Formula  Space group  System  Functional  Ionization energy [eV]  experimental value
calcium ferrite-type CaAl2O4  -  (001) surface, O termination above CaO, from the bulk band edges  r²SCAN  6.92  -
C6H5Br3Se  C2/c, No. 15  (021) surface, H (out of HBr) termination above a half-occupied layer of C2H2Br2, H, C, C, Br (out of HBr) and H, from the bulk band edges  r2SCAN+rVV10  6.57  -
anti-bixbyite Mg3P2  -  (111) surface, 3 Mg termination above 3 Mg and 3 Mg, from the bulk band edges  HSE  4.64  -
CaAl2Si2-type BaMg2As2  P-3m1  (0001) surface, ending in Mg over As, from the bulk band edges  HSE  4.22  -
ordered Hg0.5Zn0.5Te  Pmc21, No. 26  (010) surface, HgTe termination above Zn, from the bulk band edges  HSE  5.34  -
LaCuW2O8  P-1, No. 2  (010) surface, O termination above O, from the bulk band edges  r²SCAN  5.49  -
IrAs3  Im-3, No. 204  (310) surface, As termination above 2 Ir, from the bulk band edges  HSE  4.52  -
CuAlTeS  I212121, No. 24  (101) surface, Cu termination above S, from the bulk band edges  HSE  5.63  -
MgVF6  P-1, No. 2  (101) surface, F termination above 2 F, from the bulk band edges  r2SCAN+U  7.79  -
MgCrO4  Cmcm, No. 63  (110) surface, O termination above Cr and 2 O, from the bulk band edges  HSE  10.71  -
La5Gd3O12  P1, No. 1  (001) surface, LaO2 termination above La2O, from the bulk band edges  r²SCAN  4.41  -
Ba2OTe  P4/nmm, No. 129  (101) surface, Te termination above Ba, from the bulk band edges  r2SCAN+rVV10  4.86  -
C8H8BF2LiN2O4  P21/m, No. 11  (110) surface, F termination above H (out of CH2), BO (out of BOF), F (out of NF), C, H, COH (out of COH3), CO (out of COH) and C2H, from the bulk band edges  HSE  8.88  -
Na(CH4ON2)Cl·H2O  C2, No. 5  (001) surface, H2Cl termination above N, from the bulk band edges  HSE  7.45  -
PbSnTe2  R3m, No. 160  (10-14) surface, Te termination above Sn, from the bulk band edges  HSE  5.01  -
CaC2  I4/mmm, No. 139  (110) surface, CaC2 termination above CaC2, from the bulk band edges  HSE  5.83  -
tetragonal SrMoO4  -  (001) surface, 2 O termination above SrMo, from the bulk band edges  HSE  8.26  -
ZnAl2Se2S2  C2, No. 5  (100) surface, Se (out of SeS) termination above S (out of SeS) and ZnAl2, from the bulk band edges  HSE  7.59  -
ordered ZnSe0.5S0.5  P-4m2, No. 115  (100) surface, ZnSe termination above ZnS, from the bulk band edges  HSE  6.51  -
AgGaTeSe  Cc, No. 9  (11-1) surface, Se termination above Ga, from the bulk band edges  r2SCAN+rVV10  5.46  -
AgPb4O4Cl  P4/n, No. 85  (101) surface, Pb termination above OCl and AgPb, from the bulk band edges  HSE  5.98  -
Sr5In2P6  Pbam, No. 55  (100) surface, Sr termination above P and P, from the bulk band edges  HSE  3.96  -
AgAl3As2Te2  P-4m2, No. 115  (114) surface, AlAsTe termination above AgAl, from the bulk band edges  r2SCAN+rVV10  4.98  -
Sr2CoGe2O7  P-421m, No. 113  (100) surface, O termination above Sr, from the bulk band edges  r2SCAN+U  6.01  -
LaF3  P63cm, No. 185  (11-20) surface, a half-occupied layer of F termination above F, from the bulk band edges  HSE  9.96  LaF3 (P-3c1): ionisation energy 11.7 eV (film, ultraviolet photoemission threshold)
Ba3AsN  C2/m, No. 12  (100) surface, BaAs termination above 2 Ba, from the bulk band edges  HSE  3.05  -
MgZn2Te3  Cc, No. 9  (010) surface, ZnTe termination above ZnTe, from the bulk band edges  r2SCAN+rVV10  5.69  -
stannite Cu2CdSiTe4  -  (110) surface, a half-occupied layer of Cu termination above Te, from the bulk band edges  r2SCAN+rVV10  5.03  -
BaCuTe2O7  Ama2, No. 40  (010) surface, Ba termination above 2 O, from the bulk band edges  r²SCAN  4.52  -
YAlS3  Pnma, No. 62  (100) surface, 2 S termination above Y, from the bulk band edges  HSE  6.70  -
Ni2V2O7  P21/c, No. 14  (100) surface, O termination above O, from the bulk band edges  HSE  9.16  -
SrZn2N2  P-3m1  (0001) surface, ending in Zn over N, from the bulk band edges  r²SCAN  4.16  -